First-principles data

Crystal, Symmetry, Case, Theory, Remark, Result, measured
FeNiO2, C2/m, uniaxial strain ∥ [010]: -0.75%, PBEsol, -, "maximum local spin moment 3.300 μ_B; energy difference ΔE with respect to the unstrained lattice 0.141 meV atom⁻¹; uniaxial stress (+ tensile, − compressive) -0.975 GPa", -
LaHf3Bi5, P-62m, at 3 GPa, PBE, -, density of electronic states g(E) within roughly 0.2 eV on either side of the Fermi level 0.489 states/eV per atom, -
Bi2InSbTe6, R3m, ε_biax = +1.2% in the (0001) plane, PBE+D3(BJ), doubtful: the gap is so narrow that the bands may be crossed or inverted, calculated lowest direct band-gap energy E_dir 0.292 eV, -
Na2CoSnO4, C2/m, ε_biax = +2% in the (001) plane, PBE, doubtful: the gap is so narrow that the bands may be inverted, harmonic average of the effective mass of holes over crystal directions 7.622 mₑ, -
Au2S, Pn-3m, -, PBE, -, frequency of the lowest Γ-point optical mode (negative values denote imaginary frequencies) 29.78 cm⁻¹, -
Sn3Si5, R3m, -, PBEsol, doubtful, density of electronic states g(E) within roughly 0.2 eV on either side of the Fermi level 0.040 states/eV per atom, -
Si4C3Ge, Pm, -2% biaxial strain in the (001) plane, PBEsol, -, cell volume per atom 12.2 Å^3/atom, -
In5P2As3, R3m, -, SevenNet-0 (machine-learned potential), -, cell volume per atom 28.2 Å^3/atom, -
Li2InSn, Fm-3m, -, r²SCAN, -, cell volume per atom 19.4 Å^3/atom, -
TiMoN2, P-3m1, -, LDA, without LO-TO splitting, highest Γ-point phonon frequency 642 cm⁻¹, -
TiVO3, R3c, ε_biax = -2.4% in the (11-20) plane, PET-OMat-S+D3(BJ) (machine-learned potential), -, cell volume per atom 10.4 Å^3/atom, -
NiCu8Sb3, I-4m2, uniaxial strain ∥ [001]: -1%, PBEsol, -, lattice parameter a 3.838 Å; length of lattice vector c 22.72 Å; mass density 9.251 g cm⁻³; nearest-neighbor distance averaged over all atoms 2.673 Å; shortest Sb–X distance (X in the first shell) 2.639 Å; longest Sb bond length in the first coordination shell 2.727 Å, -
RuCo, R-3m, using the RuIr cell parameters, PBEsol, -, c-axis unscreened plasma energy 5.013 eV; directionally averaged resistivity–mean free path product 5.657 10⁻¹⁶ Ω m²; ab-plane ρ × λ 4.757 10⁻¹⁶ Ω m²; ρ0λ along c 9.097 10⁻¹⁶ Ω m², -
TiTaAl2, P3m1, -, PET-MAD-S 1.6 (machine-learned potential), -, cell volume per atom 16.8 Å^3/atom, -
I-AuBr, I41/amd, +2.4% shear strain between [001] and [100], r²SCAN+D3(BJ), -, conduction-band effective mass 0.20 mₑ, -
Ti3VSi2Ge2, Pmmm, ε_biax = -0.8% in the (001) plane, PBE, "doubtful: the average over energy may be far from the value at the Fermi level itself, and can even change the other way", density of electronic states g(E) within roughly 0.2 eV on either side of the Fermi level 0.679 states/eV per atom, -
L12 MnPt3, -, -, PBE, without LO-TO splitting, highest Γ-point phonon frequency 198 cm⁻¹, -
WMo3, P2/m, -, AM05, -, cell volume per atom 15.4 Å^3/atom, -
PtNiGeSi, P2_1/m, ε_biax = -2.25% in the (100) plane, PET-OMAD-S (machine-learned potential), -, energy difference ΔE with respect to the unstrained lattice 8.759 meV atom⁻¹; direction-averaged in-plane stress σip (positive for tension) -4.430 GPa, -
Mo4Cr2CN5, P3m1, -2.4% biaxial strain in the (0001) plane, SevenNet-0 (machine-learned potential), -, cell volume per atom 9.5 Å^3/atom, -
L12 TiRh3, -, -, PET-OMAD-S (machine-learned potential), -, cell volume per atom 13.7 Å^3/atom, volume 13.96 Å³/atom (diffraction)
WMo3Te8, Imm2, -, PBE, -, calculated Eg 0.76 eV, -
MoReS4, C2/m, uniaxial strain ∥ [001]: +1%, PBE+D3(BJ), -, "density of electronic states g(E) within roughly 0.4 eV on either side of the Fermi level 0.412 states/eV per atom; energy difference ΔE with respect to the unstrained lattice 0.717 meV atom⁻¹; uniaxial stress (+ tensile, − compressive) 1.452 GPa", -
Hf2ZrTiSi4, Pm, -, PBE, doubtful: it includes the strain energy of another functional's geometry, ΔHf -0.86 eV atom⁻¹, -